DFT results

Ge$_{5}$Sn (P2$_{1}$/m), +1.5% equibiaxial strain in (001), other strain components zero by v2-sregTM -> density of electronic states g(E) within roughly 0.4 eV on either side of the Fermi level 0.062 states/eV per atom
Zr2WTi2C5 (R-3m), at 16 GPa by GGA-PBEsol -> density of electronic states g(E) within roughly 0.4 eV on either side of the Fermi level 0.250 states/eV per atom
CoMoNi$_{2}$Si$_{4}$W (C2), C2 atomic arrangement with 0% mixed pairs by GGA-PBEsol -> density of electronic states g(E) within roughly 0.4 eV on either side of the Fermi level 0.526 states/eV per atom, relative energy vs. Cm ordering -0.364 meV/atom
Fe$_{5}$GePd$_{6}$ (Immm), cell parameters taken from Fe$_{5}$Ni$_{6}$Ge by r²SCAN -> density of electronic states g(E) within roughly 0.4 eV on either side of the Fermi level 0.483 states/eV per atom, spin polarization ratio near the Fermi energy -47.28 %, highest spin moment of any atom 2.941 Bohr magnetons
C12H16Cl2AuN4O2 (P-1), at 4 GPa by HSE06+D3(BJ) (remark: doubtful: the average over energy may be far from the value at the Fermi level itself, and can even change the other way) -> density of electronic states g(E) within roughly 0.4 eV on either side of the Fermi level 0.060 states/eV per atom
Au$_{4}$V (C2/m), biaxial ε$_{∥}$ = +2%, (100) plane by r²SCAN -> density of electronic states g(E) within roughly 0.4 eV on either side of the Fermi level 0.452 states/eV per atom, highest spin moment of any atom 2.464 Bohr magnetons, strain-induced change in total energy 5.844 meV/atom, average in-plane stress (tensile positive) 2.662 GPa [measured: unstrained Au4V (I4/m): ordered moment 1 μB (for V, pulsed-field magnetization)]
Au$_{2}$PbSn$_{3}$ (Pn$\bar{3}$m) by SCAN+rVV10 (remark: doubtful) -> density of electronic states g(E) within roughly 0.4 eV on either side of the Fermi level 0.541 states/eV per atom
MnNiRhTa (I$\bar{4}$m2), uniaxial [001] strain of +0.75% by GGA-PBEsol -> density of electronic states g(E) within roughly 0.4 eV on either side of the Fermi level 0.839 states/eV per atom, highest spin moment of any atom 2.369 Bohr magnetons, strain-induced change in total energy 0.525 meV/atom, uniaxial stress σ (positive in tension) 1.898 GPa
LaSb$_{6}$Y$_{5}$ (C2/m), +3% [100]/[010] shear strain by MS1 -> density of electronic states g(E) within roughly 0.4 eV on either side of the Fermi level 0.145 states/eV per atom
Ba$_{2}$O$_{8}$Ru$_{3}$ (C2/m) by r²SCAN -> density of electronic states g(E) within roughly 0.4 eV on either side of the Fermi level 0.629 states/eV per atom
Si$_{4}$TaTi (P2/c), biaxial ε$_{∥}$ = -0.75%, (100) plane by r²SCAN+SOC -> density of electronic states g(E) within roughly 0.4 eV on either side of the Fermi level 0.263 states/eV per atom
GaIr (Pnma) by r²SCAN -> density of electronic states g(E) within roughly 0.4 eV on either side of the Fermi level 0.485 states/eV per atom
In$_{3}$LaMgPt (Pmma), biaxial ε$_{∥}$ = -1.5%, (001) plane by r²SCAN -> density of electronic states g(E) within roughly 0.4 eV on either side of the Fermi level 0.323 states/eV per atom, strain-induced change in total energy 5.308 meV/atom, average in-plane stress (tensile positive) -2.511 GPa
Nb2AlSn3 (Fdd2) by r²SCAN -> density of electronic states g(E) within roughly 0.4 eV on either side of the Fermi level 0.465 states/eV per atom
Mo$_{2}$Pt$_{2}$Se$_{5}$Te$_{3}$ (Pm), cell parameters taken from Hf$_{2}$Pt$_{2}$Se$_{5}$Te$_{3}$ by r²SCAN+rVV10 -> density of electronic states g(E) within roughly 0.4 eV on either side of the Fermi level 0.570 states/eV per atom, spin polarization ratio near the Fermi energy 10.33 %, highest spin moment of any atom 1.195 Bohr magnetons
AlCo$_{10}$Mo (R$\bar{3}$) by r²SCAN -> density of electronic states g(E) within roughly 0.4 eV on either side of the Fermi level 0.940 states/eV per atom, spin polarization ratio near the Fermi energy -54.02 %, highest spin moment of any atom 1.674 Bohr magnetons
Ni4Cu5Sn3 (P3m1), -0.5% biaxial strain in the (11-20) plane by r²SCAN -> density of electronic states g(E) within roughly 0.4 eV on either side of the Fermi level 0.447 states/eV per atom, strain-induced change in total energy 0.490 meV/atom, average in-plane stress (tensile positive) -1.211 GPa
AlGa$_{5}$N$_{3}$P$_{3}$ (P3m1), cell parameters taken from Ga$_{5}$AlN$_{3}$As$_{3}$ by HSE06 -> density of electronic states g(E) within roughly 0.4 eV on either side of the Fermi level 0.038 states/eV per atom
Al$_{8}$NbNi$_{2}$ (Immm), biaxial ε$_{∥}$ = +3%, (100) plane by HSE06 -> density of electronic states g(E) within roughly 0.4 eV on either side of the Fermi level 0.235 states/eV per atom, strain-induced change in total energy 15.72 meV/atom, average in-plane stress (tensile positive) 5.419 GPa
TaWCo9Cu (R3m) by HSE06 -> density of electronic states g(E) within roughly 0.4 eV on either side of the Fermi level 0.260 states/eV per atom, spin polarization ratio near the Fermi energy 16.82 %, highest spin moment of any atom 1.969 Bohr magnetons
Se$_{3}$TeVW (C2/m) by r²SCAN+rVV10 -> density of electronic states g(E) within roughly 0.4 eV on either side of the Fermi level 0.415 states/eV per atom
Mo5Ge3 (I4/mcm), -0.75% uniaxial strain along [110] by r²SCAN -> density of electronic states g(E) within roughly 0.4 eV on either side of the Fermi level 0.635 states/eV per atom, strain-induced change in total energy 0.848 meV/atom, uniaxial stress σ (positive in tension) -2.419 GPa
cobalt (P4$_{1}$32), biaxial ε$_{∥}$ = -3%, (110) plane by GGA-PBEsol -> density of electronic states g(E) within roughly 0.4 eV on either side of the Fermi level 1.044 states/eV per atom, spin polarization ratio near the Fermi energy -59.94 %, highest spin moment of any atom 1.711 Bohr magnetons, average in-plane stress (tensile positive) -13.51 GPa [measured: unstrained Co (phase not stated): ordered moment 1.71 μB (for Co, spin moment, 3d plus 4s, neutron diffraction)]
HfSi$_{8}$Ta$_{2}$Ti (P2), +4.5% [001]/[010] shear strain by LAK -> density of electronic states g(E) within roughly 0.4 eV on either side of the Fermi level 0.246 states/eV per atom